Computed values

crystal, symmetry, case, functional, remark, result, experiment
CsCl-type cobalt aluminide, -, pressure: 15 GPa, r2SCAN meta-GGA, -, average volume per atom 10.5 A^3/atom, -
rhombohedral B6 Lu1 Zr2, "R-3m, #166", -, PET-OMAD-S (machine-learned potential), -, shear sound speed (polycrystalline) 5.080 km s⁻¹; elastic Debye temperature θ_D 766.4 K, -
Zn4Te3Se, P-43m, -, PET-OMAD-S (machine-learned potential), -, Hill-averaged shear modulus G_H 23.82 GPa; VRH-averaged elastic modulus E 61.90 GPa; maximum phonon frequency at Γ (simulation cell) 190.6 cm-1; formation energy referenced to the F-43m phases of ZnSe and ZnTe 15.88 meV/atom; VRH Poisson's ratio 0.300; longitudinal wave velocity of the polycrystalline aggregate 3.838 km s⁻¹, -
V3NbN4, P4/mmm, -, DFT (PBEsol), -, average volume per atom 9.1 A^3/atom, -
YTiGe, P4/nmm, -, PET-OMat-S (machine-learned potential), -, formation energy per atom -0.72 eV/atom, -
B2 ScMg, "Pm-3m, #221", -, DFT (PBEsol), -, bulk elastic modulus 52 GPa, -
tetragonal Ag1 W2, "I4/mmm, #139", -, PET-OMat-S (machine-learned potential), -, average volume per atom 16.5 A^3/atom, -
L10 titanium aluminide, -, pressure: 4 GPa, EAM (force field), without LO-TO splitting, maximum zone-center phonon frequency (no LO-TO splitting) 439 cm-1, -
L12 YPt3, Pm-3m, -1% biaxial strain in the (001) plane, DFT (PBEsol), -, softest optical mode frequency at q = 0 (negative if unstable) 124.1 cm-1; phonon-limited basal-plane resistivity at 300 K 13.91 μΩ cm; c-axis electron-phonon resistivity at 300 K 13.95 μΩ cm; electron-phonon coupling parameter 0.283; electron mean free path λ (300 K) 11.00 nm, -
B3 zinc oxide, -, pressure: 3 GPa, DFT (PBEsol), -, VRH Poisson's ratio 0.395; longitudinal wave velocity of the polycrystalline aggregate 5.968 km s⁻¹; shear sound speed (polycrystalline) 2.486 km s⁻¹; elastic Debye temperature θ_D 370.4 K, "ZnO (P63mc) at ambient pressure: longitudinal speed of sound = 6.33 km/s, transverse speed of sound = 2.72 km/s; ZnO (wurtzite, P63mc) at ambient pressure: Debye temperature = 416 K (extrapolated to 0 K); ZnO (zincite, P63mc) at ambient pressure: Poisson's ratio = 0.357"
cubic H1 I3 K4, "Pm-3m, #221", -, AM05, -, Hill-averaged shear modulus G_H 6.00 GPa; VRH-averaged elastic modulus E 15.25 GPa; maximum phonon frequency at Γ (simulation cell) 230.5 cm-1; VRH Poisson's ratio 0.271; longitudinal wave velocity of the polycrystalline aggregate 2.692 km s⁻¹; shear sound speed (polycrystalline) 1.509 km s⁻¹, -
GaBPSb, P3m1, +3% biaxial strain in the (0001) plane, DFT (PBEsol), -, Hill-averaged shear modulus G_H 60.60 GPa; VRH-averaged elastic modulus E 142.0 GPa; elastic constant C11 157.4 GPa; elastic constant C12 28.08 GPa; elastic constant C13 16.65 GPa, -
rhombohedral In1 Na1 Se2, "R-3m, #166", biaxially strained by +2.4% in the (0001) plane, PBE+rVV10L, -, theoretical band gap 0.89 eV, -
beta-strontium cyanamide, -, biaxially strained by -0.8% in the (0001) plane, PET-OMAD-S (machine-learned potential), -, average volume per atom 16.7 A^3/atom, "unstrained SrCN2 (R-3m): volume = 17.12 Å³/atom (293 K, diffraction)"
L10 NiCu, "P4/mmm, #123", -, vdW-DF-cx, -, mean magnitude of the group velocity on the Fermi surface 2.944 10⁵ m/s, -
tetragonal Pt1 Rh1 Ru2, "P4mm, #99", -, r2SCAN meta-GGA, -, softest optical mode frequency at q = 0 (negative if unstable) 111.3 cm-1, -
GaAlN2, P4/nmm, -, DFT (PBEsol), doubtful, CBM effective mass 0.32 m0, -
hexagonal Cu1 Pt1, "P-6m2, #187", -, DFT (PBEsol), doubtful, DOS within ~0.2 eV of E_F 0.426 states/eV per atom, -
potassium chloride (KCl), -, -, DFT (PBEsol), -, average volume per atom 30.5 A^3/atom, "volume = 31.08 Å³/atom (298 K, diffraction)"
Mg2Si, Fm-3m, -1.5% uniaxial strain along [110], CHGNet 0.3.0 (machine-learned potential), -, energy relative to the unstrained structure 0.292 meV/atom; uniaxial stress (tension positive) -0.275 GPa, -
tetragonal Ni1 Ru1, "P4/mmm, #123", -, DFT (PBEsol), -, DOS within ~0.2 eV of E_F 1.366 states/eV per atom; ħω_p (directional average) 7.502 eV; ω_p (basal plane) 7.693 eV; Drude plasma energy ħω_p along the c axis 7.103 eV; (ρλ)_avg over directions 4.392 10⁻¹⁶ Ω m²; in-plane ρλ product 4.338 10⁻¹⁶ Ω m², -
phi-AgIn2, -, biaxially strained by +0.5% in the (001) plane, DFT (PBEsol), -, electrical resistivity at 300 K 10.3 μΩ cm, -
tetragonal Cu2 Pt1 W1, "P4/mmm, #123", -, r2SCAN meta-GGA, -, elastic constant C13 198.3 GPa; elastic constant C33 204.3 GPa; elastic constant C44 39.61 GPa; ħω_p (directional average) 5.467 eV; ω_p (basal plane) 6.234 eV; Drude plasma energy ħω_p along the c axis 3.458 eV, -
trigonal Ga1 Ge1 H1 Sr1, "P3m1, #156", "(0001) in-plane biaxial strain of +1.5%, no out-of-plane cell relaxation", DFT (PBEsol), -, energy relative to the unstrained structure 4.021 meV/atom; average in-plane stress (tensile positive) 2.380 GPa, -